Crystal & Symmetry & Case & Theory & Remark & Result & experiment \\
\hline
manganese aluminium boride MAB phase & - & - & DFT (LDA) & - & electronic DOS in a window of about ±0.2 eV centered on the Fermi energy 0.743 states/eV per atom; spin polarization near E_F 5.74 %; maximum spin magnetic moment on a single atom 0.101 μB & ordered moment 0.71 μB (for Mn, 1.6 K, neutron powder diffraction) \\
hexagonal ordered Si0.5Ge0.5 & P-6m2 & -0.5% (10-10) biaxial strain & GFN1-xTB (tight binding) & without LO-TO splitting & highest phonon wavenumber at q = 0 (without LO–TO splitting) 387 1/cm & Si0.5Ge0.5 (diamond-type random alloy, Fd-3m): highest zone-centre phonon 490 cm⁻¹ (film, 300 K, Raman scattering) \\
alpha-trigermanium tetranitride & - & - & DFT (LDA) & - & conduction-band effective mass 0.27 m₀ & - \\
In2Ga5AlN8 & Cm & +4.5% biaxial strain in the (100) plane & PET-OMat-S+D3(BJ) (machine-learned potential) & - & volume per atom 13.1 Å³ per atom & - \\